Calculated properties

Calculations on cubic aluminium phosphide with revPBE yield a volume per atom of 21.2 Å3/atom.

Calculations on ZrWSSe3 [P-3m1, no. 164] (superlattice with a 2 + 2 repeat) with rVV10 yield a volume per atom of 22.9 Å3/atom.

Calculations on TiWCo4 [F-43m] with MACE-MPA-0 (machine-learned potential) yield a volume per atom of 12.2 Å3/atom.

With PBE+D3(BJ), we obtain for HfZrSeTe3 [P3m1, no. 156] (superlattice with a 1 + 1 repeat) a volume per atom of 27.4 Å3/atom.

Calculations on WCrN2 [Pmma] with PET-OMat-S (machine-learned potential) yield a volume per atom of 9.3 Å3/atom.

With DFT (PBEsol), we obtain for ZrPtGe [F-43m, no. 216] a volume per atom of 19.2 Å3/atom. Measurements on ZrPtGe (Pnma) find a volume of 16.91 Å³/atom (295 K, diffraction).

With DFT-LDA, we obtain for NbMoSe4 [P-6m2] a volume per atom of 20.3 Å3/atom.

Calculations on In2AlAs3 [P3m1, no. 156] with DFT (PBEsol) yield a volume per atom of 26.3 Å3/atom.